{"compound": "Ba2PbGeO6", "space_group": "P21", "method": "DFT (PBEsol)", "crystal density [g/cm3]": 6.004, "average nearest-neighbor distance ⟨dNN⟩ [Å]": 2.026, "cell length a [Å]": 4.376, "unit-cell parameter b [Å]": 13.71, "lattice parameter c [Å]": 5.998, "interaxial angle β in the conventional cell [°]": 90.35}
{"compound": "InTe", "space_group": "R-3m", "method": "rev-vdW-DF2", "average volume per atom [Å^3/atom]": 36.3, "measured": "InTe (Fm-3m): volume = 29.22 Å³/atom (diffraction)"}
{"compound": "RbZnAs", "space_group": "P4/nmm, no. 129", "method": "PET-MAD-S 1.6 (machine-learned potential)", "incompressibility [GPa]": 21}
{"compound": "ScAlN2", "space_group": "R3m", "system": "+3% uniaxial strain along [0001], other dimensions held", "method": "DFT (PBEsol)", "elastic strain energy [meV/atom]": 10.98, "uniaxial tensile stress (negative in compression) [GPa]": 9.536}